Simulation summary

When CuAuCs4As2 (space group C2/m, #12) is calculated with r²SCAN+rVV10, the electron effective mass is 0.39 m_0.

When Ru3NbTaLa (space group I4/mmm, #139) is calculated with BEEF-vdW, the enthalpy of formation is -0.3 eV per atom.

When In2PAs (space group R3m) (+3% biaxial strain in the (0001) plane, other dimensions held) is calculated with GGA-PBEsol, the lowest zone-center optical phonon frequency (negative if imaginary) is 38.28 1/cm.

We ran PET-OMat-S (machine-learned potential) on NbRb2CsSe3Te (space group Cm, #8) (+2% uniaxial strain along [010]) (remark: without LO-TO splitting) and found that its top zone-centre optical mode is 309 1/cm.

When Mg2GeO4 (space group P-3m1) is calculated with r²SCAN, the enthalpy of formation is -2.5 eV per atom.

When Ti2SeO (space group P-62m, #189) is calculated with r²SCAN, the V/N is 14 Å^3/atom.

We ran PET-OMAD-S (machine-learned potential) on Rb2H2S (space group I4/mmm) and found that its lowest zone-center optical phonon frequency (negative if imaginary) is -217.1 1/cm.

When ZnRh2Cd (space group Fm-3m, #225) is calculated with HISS (remark: doubtful), the average Fermi velocity is 8.672 10⁵ m/s.

We ran SOGGA on Mg7Sn (space group Fm-3m) (remark: doubtful: the k-mesh, or the interpolation on it, may be too coarse) and found that its near-Fermi-level density of states (DOS, window half-width ≈ 0.2 eV) is 0.465 states/eV per atom.

We ran DFT-LDA on SbInSe3 (space group R3c) and found that its mh* (harmonic average over directions) is 0.529 m_0.

When RhNaF6 (space group R-3, #148) is calculated with HISS, the highest spin moment of any atom is 1.262 Bohr magnetons.

We ran PET-MAD-S 1.6 (machine-learned potential) on Nb2MoTaTi2C6 (space group C2, #5) (-0.5% biaxial strain in the (001) plane) (remark: without LO-TO splitting) and found that its top zone-centre optical mode is 682 1/cm.

We ran GGA-PBEsol on Al8Zr3La (space group P3m1, #156) and found that its incompressibility is 100 GPa.

When Sn2TiS3Se3 (space group P3m1, #156) (on the lattice of ZrSn2S3Se3) is calculated with r²SCAN+D3(BJ), the lowest zone-center optical phonon frequency (negative if imaginary) is 17.88 1/cm.

We ran r²SCAN on Rh2Ru (space group Immm, #71) and found that its V/N is 14 Å^3/atom.

When PbSbO2Br (space group Cmcm) is calculated with GGA-PBEsol, the ε∞ (isotropic average) is 6.436 and the direction-averaged n(0) is 2.537.

When CuAg2SiSSe3 (space group Cm, #8) (on the lattice of Ag2CdSiSSe3) is calculated with r²SCAN, the average nearest-neighbor distance is 2.367 angstrom and the mean bond length between the Cu site and its 4 nearest neighbours is 2.502 angstrom.

We ran r²SCAN on ZnNaP (space group P-6m2, #187) (remark: doubtful) and found that its electron effective mass is 0.41 m_0.

When TiS2 (C2/m) is measured, the volume is 39.12 Å³/atom (diffraction). We ran PET-OMAD-S (machine-learned potential) on cubic titanium disulfide (space group Fd-3m, #227) and found that its V/N is 18 Å^3/atom.

When Co2NiFe3 (space group Cmmm, #65) is calculated with EAM (force field) (remark: doubtful: it relaxed to a cell whose proportions differ from the given one's by over 8%), the V/N is 11 Å^3/atom.

When AlNiFeTi (space group F-43m, #216) (+3% biaxial strain in the (001) plane) is calculated with EAM (force field), the V/N is 14 Å^3/atom.

When ZrMg2O4 (space group Imma, #74) is calculated with vdW-DF, the enthalpy of formation is -3.3 eV per atom.

When Hg3ZnSTe3 (space group R3m) (-1.2% biaxial strain in the (11-20) plane) is calculated with SevenNet-0 (machine-learned potential), the V/N is 32 Å^3/atom.

When SrIrNiB2 (space group I-4m2) is calculated with r²SCAN (remark: without LO-TO splitting), the top zone-centre optical mode is 591 1/cm.

We ran RPA@r²SCAN on boron monoselenide (space group P-3m1, #164) and found that its enthalpy of formation is -0.3 eV per atom.

We ran HSE on zinc orthostannate (space group I-42m, #121) and found that its theoretical VBM–CBM gap is 2.8 eV.

When LiMgGaO3 (space group Imm2) (on the lattice of LiMgInO3) is calculated with GGA-PBEsol, the theoretical VBM–CBM gap is 2.4 eV.

When InZnTlI2Br4 (space group C2, #5) is calculated with TM (remark: doubtful: the cell isn't fully relaxed), the enthalpy of formation is -0.9 eV per atom.

When ZnMgO2 (space group Pmn2_1, #31) (-0.8% biaxial strain in the (001) plane) is calculated with HSE06+BSE, the index of refraction n at a wavelength of 589 nm accounting for electron-hole attraction is 1.911.

We ran RPA@r²SCAN on epsilon-iron monosilicide and found that its ΔE relative to the CsCl-type structure is -81.20 meV/atom.

We ran r²SCAN on Hf3C2 (space group P-3m1, #164) (on the lattice of Sc3C2) and found that its lowest zone-center optical phonon frequency (negative if imaginary) is 73.62 1/cm.

We ran r²SCAN on Hf2Ti2CN2 (space group Imm2) and found that its V/N is 12 Å^3/atom.